Relaxed structures from a DFT study of Mn on Sn's site in SnO (P4/nmm)

They can include metastable forms and reference structures, such as a clean host or a free molecule. Learned potentials proposed many of the starting structures, and made any amorphous part.

A periodic cell (MnO24Sn23, charge +3), relaxed in r2SCAN+rVV10 with forces of up to 0.16 eV/Å left:
48
Lattice="7.5891 -3.7946 4.7668 3.7946 7.5891 -4.7668 -3.7946 7.5891 4.7668" pbc="T T T"
Sn 2.845 10.413 -1.154
Sn 2.841 2.877 -1.116
Sn 2.834 6.64 -1.148
Sn 6.627 6.629 -1.146
O 2.749 0.954 0.033
O 4.709 2.852 0.022
O 8.538 2.865 -0.01
O 2.828 4.745 0.015
O 6.635 4.72 0.021
O 4.724 6.633 0.009
O 8.544 6.618 -0.004
O 0.943 6.657 0.02
O 2.851 8.522 0.005
O 6.636 8.528 -0.003
O 0.95 10.418 0.021
O 4.727 10.418 0.007
O 0.953 2.764 0.069
Mn 0.936 0.93 0.532
Sn 4.748 8.531 1.138
Sn 0.976 12.322 1.149
Sn 4.732 0.974 1.195
Sn 8.544 4.744 1.158
Sn 0.945 4.761 1.169
Sn 4.747 4.763 1.169
Sn 0.963 8.534 1.152
Sn 6.634 -0.92 3.629
Sn 2.834 2.844 3.613
Sn 6.643 2.857 3.63
Sn -0.904 6.632 3.642
Sn 6.635 6.632 3.643
Sn 6.612 10.392 3.618
Sn 2.843 6.666 3.67
Sn 2.821 10.428 3.653
O -0.95 4.745 4.745
O 6.738 -2.861 4.768
O 6.68 0.949 4.77
O 4.746 2.849 4.759
O 2.848 4.761 4.757
O 6.657 4.753 4.781
O -2.856 6.735 4.797
O 0.937 6.683 4.799
O 4.741 6.665 4.784
O 6.679 8.533 4.77
O 2.86 8.559 4.816
Sn 4.739 0.953 5.904
Sn 0.96 4.725 5.913
Sn 4.746 4.739 5.919
Sn 4.759 8.553 5.936

A periodic cell (MnO24Sn23, charge +3, atomic moments summing to 3.7 μB), relaxed in r2SCAN+rVV10:
48
Lattice="7.5891 -3.7946 4.7668 3.7946 7.5891 -4.7668 -3.7946 7.5891 4.7668" pbc="T T T"
Sn 2.915 2.906 -1.163
Sn 6.63 6.636 -1.126
Sn 2.833 6.657 -1.128
Sn 2.843 10.407 -1.133
O 2.816 0.963 0.003
O 0.94 2.812 -0.045
O 4.729 2.846 0.044
O 8.526 2.854 0.011
O 2.844 4.749 0.003
O 6.641 4.729 0.021
O 4.729 6.642 0.023
O 8.528 6.622 0.03
O 0.939 6.656 0.031
O 2.843 8.529 0.038
O 6.655 8.533 0.032
O 0.954 10.425 0.027
O 4.731 10.415 0.027
Mn 0.945 0.951 0.305
Sn 4.73 0.964 1.208
Sn 0.952 4.734 1.161
Sn 8.546 4.74 1.174
Sn 4.751 4.763 1.18
Sn 0.962 8.544 1.17
Sn 4.747 8.53 1.176
Sn 0.971 12.344 1.153
Sn 6.561 -0.885 3.591
Sn 2.844 2.838 3.631
Sn -0.866 6.593 3.602
Sn 6.572 10.366 3.581
Sn 6.635 2.862 3.655
Sn 6.642 6.628 3.652
Sn 2.838 6.658 3.664
Sn 2.827 10.425 3.661
O 6.673 -2.854 4.741
O -0.938 4.737 4.75
O -2.838 6.678 4.731
O 6.652 0.954 4.775
O 4.742 2.857 4.797
O 6.658 4.747 4.81
O 2.845 4.751 4.78
O 0.938 6.666 4.822
O 4.737 6.652 4.796
O 2.849 8.549 4.818
O 6.666 8.537 4.779
Sn 4.74 0.953 5.942
Sn 0.954 4.721 5.939
Sn 4.742 4.75 5.937
Sn 4.752 8.547 5.941

A periodic cell (MnO24Sn23, charge +1, atomic moments summing to 3.8 μB), relaxed in r2SCAN+rVV10:
48
Lattice="7.5891 -3.7946 4.7668 3.7946 7.5891 -4.7668 -3.7946 7.5891 4.7668" pbc="T T T"
Sn 2.912 2.905 -1.186
Sn 2.859 6.687 -1.127
Sn 6.595 6.654 -1.12
Sn 2.858 10.39 -1.123
O 0.96 2.809 -0.021
O 4.729 2.834 0.022
O 8.542 2.865 0.025
O 2.842 4.758 -0.021
O 6.618 4.752 0.024
O 8.522 6.635 -0.004
O 0.958 6.652 0.012
O 0.956 10.426 0.022
O 4.727 6.646 0.068
O 2.848 8.54 0.077
O 6.636 8.527 0.064
O 4.742 10.426 0.054
Mn 0.955 0.953 0.336
Sn 4.734 0.953 1.187
Sn 0.963 4.744 1.155
Sn 4.733 4.747 1.186
Sn 8.531 4.755 1.181
Sn 0.94 8.537 1.191
Sn 4.744 8.54 1.222
Sn 0.965 12.337 1.164
Sn 6.575 -0.889 3.594
Sn 2.822 2.811 3.632
Sn 6.644 2.856 3.628
Sn -0.879 6.583 3.587
Sn 6.643 6.628 3.642
Sn 2.862 6.66 3.637
Sn 2.84 10.435 3.644
Sn 6.575 10.377 3.603
O -0.984 8.542 4.74
O 6.685 -2.84 4.767
O 6.66 0.946 4.774
O 4.732 2.832 4.766
O -0.944 4.729 4.755
O 2.842 4.733 4.753
O 6.628 4.737 4.792
O 4.75 6.649 4.806
O -2.835 6.686 4.761
O 0.95 6.659 4.779
O 6.658 8.544 4.782
O 2.856 8.552 4.818
Sn 4.743 0.953 5.936
Sn 0.962 4.739 5.926
Sn 4.733 4.733 5.922
Sn 4.749 8.544 5.955

A periodic cell (MnO24Sn23, charge -1, atomic moments summing to 4.2 μB), relaxed in r2SCAN+rVV10 with forces of up to 0.11 eV/Å left:
48
Lattice="7.5891 -3.7946 4.7668 3.7946 7.5891 -4.7668 -3.7946 7.5891 4.7668" pbc="T T T"
Sn 2.876 6.68 -1.17
Sn 6.599 6.686 -1.179
Sn 2.878 10.401 -1.169
Sn 2.84 2.844 -1.146
O 8.516 2.843 0.035
O 0.965 2.882 -0.003
O 4.752 2.859 0.022
O 10.399 4.745 0.009
O 2.878 4.757 0.002
O 6.641 4.763 -0.007
O 0.957 6.649 -0.004
O 4.741 6.655 0.034
O 2.844 8.544 0.034
O 6.637 8.543 0.034
O 0.941 10.439 -0.01
O 4.749 10.429 0.026
O 0.948 14.194 -0.004
Mn 0.961 0.952 0.866
Sn 0.971 4.733 1.146
Sn 0.966 12.348 1.145
Sn 4.715 0.949 1.162
Sn 4.758 4.753 1.172
Sn 8.546 4.772 1.153
Sn 0.942 8.544 1.154
Sn 4.751 8.547 1.197
Sn 6.654 -0.962 3.624
Sn 2.801 2.792 3.573
Sn 6.642 2.841 3.604
Sn -0.958 6.639 3.624
Sn 2.838 6.634 3.617
Sn 6.625 6.65 3.635
Sn 2.841 10.439 3.631
Sn 6.636 10.441 3.646
O 4.743 2.835 4.748
O 2.851 4.723 4.743
O -0.902 8.536 4.749
O 4.738 -0.919 4.751
O 6.652 0.956 4.767
O -0.923 4.732 4.773
O 6.629 4.74 4.768
O 0.962 6.625 4.779
O 4.724 6.632 4.792
O 2.835 8.533 4.777
O 6.61 8.536 4.804
Sn 4.754 0.951 5.92
Sn 0.96 4.739 5.927
Sn 4.719 4.717 5.918
Sn 4.724 8.54 5.954

A periodic cell (MnO24Sn23, atomic moments summing to 3 μB), relaxed in r2SCAN+rVV10:
48
Lattice="7.5891 -3.7946 4.7668 3.7946 7.5891 -4.7668 -3.7946 7.5891 4.7668" pbc="T T T"
Sn 2.877 2.883 -1.155
Sn 6.616 6.635 -1.141
Sn 2.84 6.663 -1.133
Sn 2.842 10.411 -1.138
O 2.834 0.953 -0.007
O 0.955 2.829 0.003
O 4.731 2.845 0.029
O 8.547 2.86 0.025
O 2.837 4.747 0.012
O 6.636 4.743 0.045
O 0.949 6.642 0.043
O 4.731 6.641 0.035
O 8.538 6.631 0.01
O 2.839 8.541 0.048
O 6.635 8.524 0.022
O 0.951 10.441 0.04
O 4.743 10.423 0.02
O 2.85 12.331 0.01
Mn 0.959 0.953 0.345
Sn 4.707 0.954 1.187
Sn 0.955 4.716 1.175
Sn 4.74 4.751 1.185
Sn 8.571 4.752 1.191
Sn 0.942 8.542 1.189
Sn 4.745 8.538 1.186
Sn 0.964 12.366 1.179
Sn 6.608 -0.923 3.614
Sn 2.82 2.811 3.585
Sn 6.653 2.849 3.637
Sn -0.915 6.611 3.611
Sn 6.653 6.641 3.646
Sn 2.848 6.664 3.628
Sn 6.611 10.406 3.618
Sn 2.842 10.441 3.657
O 4.735 2.834 4.748
O 2.838 4.739 4.729
O 6.668 -2.846 4.771
O 6.654 0.942 4.782
O 6.642 4.744 4.785
O -2.837 6.663 4.775
O 0.95 6.657 4.784
O 4.747 6.654 4.78
O 6.654 8.548 4.789
O 2.845 8.554 4.812
Sn 4.738 0.954 5.925
Sn 0.967 4.736 5.919
Sn 4.723 4.731 5.907
Sn 4.746 8.544 5.945

A periodic cell (MnO24Sn23, atomic moments summing to 4.6 μB), relaxed in r2SCAN+rVV10 with forces of up to 0.18 eV/Å left:
48
Lattice="7.5891 -3.7946 4.7668 3.7946 7.5891 -4.7668 -3.7946 7.5891 4.7668" pbc="T T T"
Sn 2.851 2.832 -1.14
Sn 2.874 6.686 -1.134
Sn 6.606 6.687 -1.134
Sn 2.862 10.404 -1.129
O 0.972 2.869 0.005
O 4.755 2.854 0.008
O 8.513 2.854 0.026
O 2.875 4.772 -0.036
O 6.626 4.782 -0.031
O 10.409 4.751 0.027
O 0.972 6.65 -0.023
O 0.949 10.434 -0.015
O 4.74 10.42 0.049
O 0.951 14.206 0.005
O 4.738 6.667 0.058
O 2.85 8.547 0.06
O 6.628 8.545 0.074
Mn 0.961 0.949 0.806
Sn 0.972 4.74 1.13
Sn 8.534 4.767 1.143
Sn 0.954 12.343 1.143
Sn 4.741 0.947 1.152
Sn 4.748 4.746 1.15
Sn 0.934 8.538 1.161
Sn 4.74 8.548 1.234
Sn 6.653 -0.954 3.635
Sn 2.807 2.796 3.622
Sn 6.649 2.84 3.6
Sn -0.947 6.645 3.63
Sn 2.843 6.639 3.612
Sn 6.627 6.642 3.629
Sn 2.844 10.436 3.617
Sn 6.632 10.444 3.655
O 4.718 -0.913 4.743
O 4.725 2.823 4.724
O 2.839 4.701 4.725
O 6.657 0.956 4.767
O -0.932 4.718 4.751
O 6.628 4.733 4.763
O 0.965 6.626 4.77
O 4.727 6.628 4.788
O -0.91 8.533 4.773
O 2.849 8.535 4.767
O 6.623 8.535 4.786
Sn 4.761 0.959 5.922
Sn 0.957 4.742 5.914
Sn 4.73 4.718 5.903
Sn 4.729 8.538 5.932

A periodic cell (MnO50Sn49, charge +1, atomic moments summing to 3.8 μB), relaxed in r2SCAN+rVV10 with forces of up to 0.10 eV/Å left:
100
Lattice="0 -11.3837 4.7668 -7.5891 3.7946 9.5336 -11.3837 3.7946 -4.7668" pbc="T T T"
Sn -12.323 -0.936 -1.154
Sn -8.558 -0.936 -1.147
Sn -12.315 2.871 -1.14
Sn -8.569 2.873 -1.138
O -10.436 -4.789 -0.039
O -12.322 -2.86 -0.014
O -8.56 -2.855 -0.007
O -4.748 -2.842 0.018
O -10.442 -0.956 0.025
O -6.669 -0.95 0.012
O -2.847 -0.937 -0.007
O -12.325 0.967 -0.015
O -8.558 0.968 -0.012
O -4.756 0.952 0.022
O -14.225 2.851 -0.02
O -10.441 2.86 0.041
Mn -10.436 -6.644 0.301
Sn -14.227 0.955 1.141
Sn -14.24 4.734 1.15
Sn -6.654 -6.642 1.16
Sn -10.441 -2.865 1.168
Sn -6.65 -2.844 1.158
Sn -2.848 -2.846 1.164
Sn -2.846 0.948 1.165
Sn -10.442 0.954 1.165
Sn -6.665 0.962 1.153
Sn -4.762 -8.546 3.618
Sn -1.013 -8.488 3.566
Sn -12.316 -4.775 3.619
Sn -8.566 -4.773 3.626
Sn -4.737 -4.752 3.618
Sn -12.337 -0.961 3.606
Sn -8.551 -0.957 3.61
Sn -4.755 -0.953 3.618
Sn -16.139 2.825 3.621
Sn -12.343 2.847 3.622
Sn -8.545 2.847 3.621
O -0.909 -10.44 4.739
O -14.221 -4.761 4.748
O -6.651 -4.757 4.742
O -18.024 6.679 4.731
O -2.843 -8.556 4.758
O -6.661 -8.526 4.756
O -12.334 -6.643 4.812
O -8.549 -6.64 4.816
O -4.729 -6.648 4.773
O -10.444 -4.759 4.805
O -2.829 -4.751 4.77
O -12.328 -2.872 4.75
O -8.553 -2.87 4.751
O -4.745 -2.853 4.763
O -14.223 -0.962 4.77
O -10.445 -0.956 4.766
O -6.657 -0.96 4.765
O -16.128 0.936 4.775
O -12.34 0.94 4.761
O -8.547 0.943 4.762
O -4.756 0.94 4.767
O -14.244 2.847 4.778
O -10.445 2.844 4.769
O -6.643 2.843 4.769
O -16.143 4.748 4.759
O -12.348 4.745 4.784
Sn -6.638 -6.636 5.926
Sn -2.844 -6.642 5.931
Sn -14.221 -2.864 5.906
Sn -10.44 -2.851 5.924
Sn -6.652 -2.863 5.907
Sn -14.226 0.942 5.917
Sn -10.445 0.942 5.91
Sn -6.652 0.939 5.916
Sn -14.236 4.738 5.93
Sn -18.021 4.757 5.94
Sn -10.442 -6.641 5.976
Sn -16.066 -4.807 8.335
Sn -16.067 -0.891 8.337
Sn -8.603 2.783 8.337
Sn -4.748 -8.548 8.379
Sn -8.538 -4.753 8.395
Sn -4.74 -4.754 8.384
Sn -12.32 -4.74 8.399
Sn -12.319 -0.953 8.397
Sn -8.526 -0.964 8.39
Sn -12.361 2.852 8.396
O -4.742 -6.655 9.536
O -6.636 -4.757 9.542
O -14.241 -4.733 9.531
O -8.533 -2.853 9.543
O -16.17 -2.849 9.497
O -14.239 -0.96 9.531
O -10.423 -0.941 9.548
O -8.523 0.958 9.535
O -8.539 -6.646 9.555
O -10.434 -4.748 9.551
O -12.332 -2.844 9.559
O -6.64 -0.949 9.567
Sn -6.637 -6.652 10.685
Sn -10.443 -6.649 10.692
Sn -6.638 -2.858 10.697
Sn -10.432 -2.846 10.693

A periodic cell (MnO50Sn49, atomic moments summing to 4.6 μB), relaxed in r2SCAN+rVV10:
100
Lattice="0 -11.3837 4.7668 -7.5891 3.7946 9.5336 -11.3837 3.7946 -4.7668" pbc="T T T"
Sn -12.326 -0.951 -1.167
Sn -8.534 -0.95 -1.164
Sn -12.298 2.881 -1.139
Sn -8.568 2.885 -1.136
O -10.431 -4.718 0.006
O -12.333 -2.84 0.002
O -8.53 -2.837 0.001
O -4.746 -2.837 0.014
O -10.431 -0.951 -0.012
O -6.645 -0.935 0.007
O -2.853 -0.946 0.013
O -12.315 0.973 -0.031
O -8.546 0.976 -0.033
O -4.743 0.965 -0.001
O -14.213 2.857 -0.038
O -10.433 2.861 0.054
Mn -10.434 -6.64 0.82
Sn -10.43 0.939 1.149
Sn -14.219 0.963 1.134
Sn -6.646 0.97 1.134
Sn -6.653 -6.641 1.154
Sn -10.43 -2.856 1.154
Sn -6.644 -2.837 1.154
Sn -2.849 -2.841 1.161
Sn -2.837 0.959 1.164
Sn -14.244 4.739 1.154
Sn -4.731 -8.53 3.603
Sn -0.94 -8.544 3.626
Sn -12.303 -4.78 3.625
Sn -8.575 -4.778 3.63
Sn -4.735 -4.738 3.606
Sn -12.332 -0.949 3.598
Sn -8.544 -0.947 3.594
Sn -4.753 -0.947 3.601
Sn -16.125 2.846 3.623
Sn -12.331 2.846 3.622
Sn -8.538 2.852 3.618
O -6.655 -8.515 4.734
O -14.213 -4.761 4.736
O -6.66 -4.749 4.73
O -12.322 -2.871 4.733
O -8.556 -2.868 4.734
O -0.975 -10.432 4.781
O -2.845 -8.525 4.772
O -12.326 -6.642 4.826
O -8.547 -6.637 4.826
O -4.731 -6.628 4.764
O -10.441 -4.757 4.821
O -2.833 -4.733 4.767
O -4.744 -2.841 4.766
O -14.218 -0.956 4.769
O -6.656 -0.954 4.762
O -10.437 -0.947 4.756
O -16.121 0.947 4.776
O -12.328 0.947 4.765
O -8.539 0.95 4.761
O -4.754 0.943 4.76
O -14.224 2.844 4.774
O -10.432 2.845 4.773
O -6.641 2.847 4.768
O -16.119 4.736 4.775
O -12.331 4.737 4.781
O -18.026 6.616 4.775
Sn -6.628 -6.632 5.915
Sn -2.838 -6.632 5.921
Sn -14.219 -2.86 5.904
Sn -6.653 -2.853 5.898
Sn -10.439 -2.837 5.917
Sn -14.221 0.945 5.926
Sn -10.433 0.947 5.923
Sn -6.648 0.947 5.924
Sn -14.228 4.739 5.925
Sn -18.022 4.757 5.926
Sn -10.436 -6.64 5.992
Sn -4.748 -8.542 8.367
Sn -16.13 -4.739 8.401
Sn -12.336 -4.747 8.396
Sn -8.538 -4.743 8.394
Sn -4.737 -4.742 8.386
Sn -16.127 -0.955 8.401
Sn -12.34 -0.943 8.394
Sn -8.538 -0.942 8.389
Sn -12.331 2.853 8.39
Sn -8.536 2.855 8.397
O -8.535 -6.639 9.548
O -4.736 -6.649 9.531
O -14.224 -4.755 9.545
O -10.437 -4.743 9.544
O -6.635 -4.744 9.538
O -16.101 -2.849 9.543
O -12.337 -2.846 9.535
O -8.538 -2.843 9.539
O -14.226 -0.939 9.549
O -10.44 -0.942 9.542
O -6.64 -0.944 9.537
O -8.547 0.949 9.546
Sn -10.433 -6.642 10.701
Sn -6.633 -6.642 10.694
Sn -10.439 -2.843 10.689
Sn -6.638 -2.841 10.693

A periodic cell (MnO24Sn23, charge +1, net moment 4 μB), relaxed in HSE06 with forces of up to 0.12 eV/Å left:
48
Lattice="7.5891 -3.7946 4.7668 3.7946 7.5891 -4.7668 -3.7946 7.5891 4.7668" pbc="T T T"
Sn 2.912 2.902 -1.171
Sn 6.604 6.647 -1.094
Sn 2.85 6.677 -1.098
Sn 2.847 10.402 -1.098
O 0.961 2.801 -0.025
O 4.728 2.837 0.018
O 8.544 2.87 0.024
O 2.846 4.75 -0.02
O 6.623 4.75 0.03
O 0.953 6.649 0.016
O 8.532 6.639 -0.003
O 0.947 10.428 0.025
O 4.728 6.652 0.068
O 2.851 8.542 0.073
O 6.636 8.529 0.063
O 4.743 10.429 0.052
Mn 0.954 0.951 0.298
Sn 0.966 4.739 1.133
Sn 0.963 12.342 1.142
Sn 4.732 0.955 1.156
Sn 4.737 4.75 1.17
Sn 8.538 4.759 1.166
Sn 0.941 8.537 1.172
Sn 4.744 8.544 1.216
Sn 6.577 -0.892 3.601
Sn 6.643 2.854 3.641
Sn -0.879 6.582 3.597
Sn 6.574 10.379 3.616
Sn 2.83 2.821 3.655
Sn 6.638 6.625 3.659
Sn 2.861 6.656 3.653
Sn 2.84 10.435 3.662
O -0.991 8.538 4.739
O 6.69 -2.839 4.762
O 6.66 0.94 4.771
O 4.734 2.831 4.773
O -0.941 4.737 4.759
O 2.842 4.735 4.762
O 6.623 4.732 4.793
O 4.745 6.644 4.81
O -2.836 6.689 4.753
O 0.947 6.656 4.777
O 6.654 8.546 4.776
O 2.856 8.55 4.815
Sn 4.743 0.955 5.927
Sn 0.964 4.739 5.92
Sn 4.732 4.731 5.916
Sn 4.746 8.543 5.936

A periodic cell (MnO24Sn23, net moment 5 μB), relaxed in HSE06 with forces of up to 0.16 eV/Å left:
48
Lattice="7.5891 -3.7946 4.7668 3.7946 7.5891 -4.7668 -3.7946 7.5891 4.7668" pbc="T T T"
Sn 2.852 2.834 -1.135
Sn 2.871 6.679 -1.113
Sn 6.612 6.683 -1.107
Sn 2.857 10.41 -1.113
O 0.972 2.883 0
O 4.755 2.852 0.007
O 8.514 2.857 0.029
O 2.877 4.77 -0.034
O 6.632 4.779 -0.029
O 10.397 4.753 0.02
O 0.967 6.651 -0.026
O 0.944 10.432 -0.017
O 4.74 10.427 0.049
O 0.951 14.193 -0.002
O 4.738 6.667 0.06
O 2.847 8.548 0.058
O 6.63 8.547 0.074
Mn 0.961 0.95 0.796
Sn 4.744 0.947 1.149
Sn 0.974 4.745 1.126
Sn 4.751 4.744 1.135
Sn 8.533 4.767 1.146
Sn 0.954 12.339 1.135
Sn 0.932 8.537 1.152
Sn 4.741 8.551 1.219
Sn 6.655 -0.949 3.632
Sn 2.813 2.802 3.642
Sn 6.645 2.839 3.596
Sn -0.947 6.642 3.631
Sn 2.842 6.638 3.621
Sn 6.621 6.637 3.632
Sn 2.845 10.434 3.63
Sn 6.63 10.44 3.661
O 4.724 -0.914 4.745
O 4.726 2.824 4.727
O 2.836 4.702 4.727
O 6.661 0.96 4.766
O -0.927 4.718 4.755
O 6.627 4.729 4.762
O 0.965 6.627 4.77
O 4.724 6.628 4.789
O -0.898 8.531 4.766
O 2.846 8.534 4.767
O 6.62 8.53 4.786
Sn 4.763 0.96 5.908
Sn 0.959 4.746 5.912
Sn 4.728 4.721 5.891
Sn 4.725 8.537 5.921

A periodic cell (MnO24Sn23, charge +3), relaxed in HSE06 with forces of up to 0.11 eV/Å left:
48
Lattice="7.5891 -3.7946 4.7668 3.7946 7.5891 -4.7668 -3.7946 7.5891 4.7668" pbc="T T T"
Sn 2.895 2.871 -1.122
Sn 2.827 6.636 -1.122
Sn 6.633 6.629 -1.125
Sn 2.84 10.421 -1.136
O 2.783 0.962 0.046
O 0.948 2.741 -0.017
O 4.727 2.844 0.036
O 8.528 2.859 0.004
O 2.832 4.732 0.011
O 6.636 4.72 0.025
O 4.722 6.633 0.011
O 8.528 6.613 0.024
O 0.936 6.653 0.037
O 2.844 8.524 0.009
O 6.646 8.534 0.01
O 0.955 10.425 0.032
O 4.727 10.424 0.01
Mn 0.938 0.951 0.396
Sn 0.945 4.739 1.147
Sn 0.967 8.539 1.14
Sn 4.744 8.534 1.133
Sn 0.971 12.337 1.132
Sn 4.742 0.965 1.195
Sn 8.538 4.735 1.159
Sn 4.748 4.761 1.158
Sn 6.578 -0.923 3.623
Sn 2.849 2.849 3.634
Sn -0.886 6.637 3.645
Sn 6.593 10.401 3.617
Sn 6.636 2.853 3.662
Sn 6.643 6.632 3.657
Sn 2.841 6.659 3.675
Sn 2.828 10.427 3.67
O -0.946 4.756 4.748
O 6.702 -2.854 4.77
O 6.665 0.941 4.774
O 4.749 2.855 4.785
O 2.845 4.76 4.773
O 6.663 4.75 4.792
O -2.847 6.745 4.754
O 0.943 6.681 4.815
O 4.742 6.661 4.776
O 6.677 8.54 4.771
O 2.86 8.552 4.811
Sn 4.732 0.952 5.919
Sn 0.955 4.723 5.917
Sn 4.748 4.753 5.918
Sn 4.757 8.546 5.92

A periodic cell (MnO24Sn23, charge -1, net moment 4 μB), relaxed in HSE06:
48
Lattice="7.5891 -3.7946 4.7668 3.7946 7.5891 -4.7668 -3.7946 7.5891 4.7668" pbc="T T T"
Sn 6.603 6.682 -1.161
Sn 2.878 10.408 -1.158
Sn 2.841 2.849 -1.123
Sn 2.876 6.677 -1.148
O 8.518 2.842 0.037
O 0.962 2.889 -0.007
O 4.756 2.86 0.022
O 10.397 4.742 0.001
O 2.874 4.761 0.009
O 6.642 4.763 -0.004
O 0.956 6.653 -0.005
O 4.743 6.654 0.033
O 2.842 8.548 0.029
O 6.641 8.542 0.029
O 0.943 10.438 -0.012
O 4.749 10.434 0.023
O 0.948 14.181 -0.009
Mn 0.96 0.949 0.841
Sn 4.718 0.948 1.143
Sn 0.964 4.738 1.131
Sn 8.548 4.769 1.137
Sn 0.94 8.544 1.14
Sn 0.965 12.341 1.139
Sn 4.755 4.75 1.155
Sn 4.751 8.548 1.172
Sn 6.65 -0.96 3.639
Sn 2.803 2.795 3.591
Sn 6.64 2.841 3.623
Sn -0.956 6.634 3.64
Sn 2.84 6.634 3.638
Sn 6.627 6.651 3.644
Sn 2.845 10.441 3.649
Sn 6.635 10.436 3.662
O 4.739 2.833 4.749
O 2.847 4.724 4.744
O -0.899 8.534 4.743
O 4.736 -0.919 4.757
O 6.646 0.958 4.768
O -0.924 4.728 4.78
O 6.629 4.744 4.764
O 0.963 6.625 4.78
O 4.728 6.634 4.791
O 2.838 8.535 4.777
O 6.613 8.531 4.805
Sn 4.755 0.951 5.911
Sn 0.958 4.742 5.918
Sn 4.72 4.718 5.896
Sn 4.727 8.54 5.936

A periodic cell (MnO24Sn23, charge +3, net moment 4 μB), relaxed in HSE06 with forces of up to 0.13 eV/Å left:
48
Lattice="7.5891 -3.7946 4.7668 3.7946 7.5891 -4.7668 -3.7946 7.5891 4.7668" pbc="T T T"
Sn 2.92 2.912 -1.155
Sn 2.824 6.647 -1.112
Sn 6.638 6.627 -1.11
Sn 2.835 10.415 -1.118
O 2.814 0.963 -0.004
O 0.941 2.811 -0.049
O 4.731 2.849 0.043
O 8.523 2.851 0.012
O 2.844 4.745 0.012
O 6.642 4.722 0.023
O 4.727 6.641 0.018
O 8.531 6.62 0.037
O 0.934 6.659 0.036
O 2.84 8.527 0.032
O 6.655 8.533 0.027
O 0.948 10.423 0.03
O 4.729 10.415 0.021
Mn 0.946 0.951 0.264
Sn 0.969 12.342 1.145
Sn 4.733 0.965 1.194
Sn 0.949 4.736 1.155
Sn 8.545 4.737 1.166
Sn 4.754 4.766 1.171
Sn 0.964 8.546 1.162
Sn 4.746 8.53 1.161
Sn 6.557 -0.88 3.602
Sn 2.853 2.849 3.649
Sn -0.86 6.589 3.611
Sn 6.567 10.361 3.59
Sn 6.635 2.864 3.667
Sn 6.64 6.627 3.662
Sn 2.84 6.657 3.672
Sn 2.827 10.423 3.668
O 6.675 -2.855 4.736
O -2.837 6.68 4.726
O 6.651 0.957 4.777
O 4.747 2.861 4.804
O -0.94 4.74 4.755
O 6.661 4.749 4.812
O 2.848 4.757 4.788
O 0.94 6.666 4.822
O 4.737 6.652 4.797
O 2.852 8.548 4.814
O 6.665 8.534 4.78
Sn 4.737 0.954 5.933
Sn 0.955 4.719 5.929
Sn 4.745 4.752 5.932
Sn 4.75 8.545 5.932

A periodic cell (MnO24Sn23, charge +1, net moment 4 μB), relaxed in DD-RSH-CAM with forces of up to 0.15 eV/Å left:
48
Lattice="7.5891 -3.7946 4.7668 3.7946 7.5891 -4.7668 -3.7946 7.5891 4.7668" pbc="T T T"
Sn 2.917 2.905 -1.151
Sn 6.605 6.648 -1.073
Sn 2.849 6.675 -1.077
Sn 2.847 10.404 -1.077
O 0.961 2.801 -0.032
O 4.73 2.839 0.018
O 8.542 2.868 0.026
O 2.849 4.75 -0.017
O 6.625 4.751 0.029
O 0.953 6.649 0.016
O 8.53 6.642 0
O 0.947 10.429 0.025
O 4.729 6.654 0.068
O 2.852 8.542 0.073
O 6.635 8.53 0.065
O 4.744 10.429 0.053
Mn 0.955 0.951 0.276
Sn 4.731 0.955 1.136
Sn 0.965 4.736 1.113
Sn 8.541 4.76 1.147
Sn 0.962 12.345 1.122
Sn 4.741 4.753 1.154
Sn 0.942 8.538 1.154
Sn 4.743 8.545 1.202
Sn 6.572 -0.888 3.619
Sn -0.874 6.578 3.616
Sn 6.568 10.373 3.635
Sn 2.83 2.821 3.674
Sn 6.642 2.854 3.658
Sn 6.637 6.625 3.677
Sn 2.861 6.654 3.669
Sn 2.841 10.435 3.679
O -2.837 6.689 4.745
O -0.99 8.538 4.733
O 6.69 -2.839 4.755
O 6.657 0.942 4.771
O 4.733 2.832 4.773
O -0.939 4.736 4.763
O 2.843 4.733 4.763
O 6.623 4.732 4.794
O 4.744 6.643 4.809
O 0.949 6.653 4.778
O 2.855 8.549 4.812
O 6.651 8.544 4.778
Sn 4.741 0.959 5.912
Sn 0.967 4.737 5.906
Sn 4.733 4.732 5.897
Sn 4.742 8.54 5.92

A periodic cell (MnO24Sn23, net moment 5 μB), relaxed in DD-RSH-CAM with forces of up to 0.12 eV/Å left:
48
Lattice="7.5891 -3.7946 4.7668 3.7946 7.5891 -4.7668 -3.7946 7.5891 4.7668" pbc="T T T"
Sn 2.857 2.84 -1.114
Sn 2.877 6.679 -1.095
Sn 6.615 6.686 -1.094
Sn 2.863 10.409 -1.09
O 0.974 2.899 -0.015
O 4.759 2.862 0.008
O 8.51 2.851 0.032
O 2.885 4.78 -0.031
O 6.63 4.789 -0.028
O 10.385 4.751 0.01
O 0.979 6.651 -0.029
O 0.951 10.434 -0.02
O 2.869 12.297 -0.009
O 0.948 14.176 -0.011
O 4.744 6.669 0.063
O 2.853 8.547 0.061
O 6.629 8.547 0.075
O 4.743 10.421 0.054
Mn 0.962 0.951 0.805
Sn 4.739 0.947 1.114
Sn 0.968 4.74 1.094
Sn 4.753 4.748 1.123
Sn 8.54 4.766 1.114
Sn 0.933 8.537 1.124
Sn 0.95 12.342 1.113
Sn 4.743 8.55 1.207
Sn 6.645 2.84 3.63
Sn 2.837 6.635 3.645
Sn 6.649 -0.948 3.662
Sn 2.809 2.8 3.659
Sn -0.945 6.637 3.658
Sn 6.622 6.641 3.659
Sn 2.846 10.438 3.653
Sn 6.626 10.437 3.683
O 4.713 -0.905 4.75
O 4.715 2.825 4.725
O 2.837 4.693 4.727
O 6.651 0.963 4.766
O 6.625 4.732 4.763
O 0.967 6.619 4.773
O 4.72 6.622 4.787
O -0.886 8.533 4.751
O 2.846 8.533 4.764
O 6.614 8.528 4.788
Sn 4.76 0.965 5.893
Sn 0.959 4.74 5.889
Sn 4.73 4.72 5.871
Sn 4.723 8.533 5.898
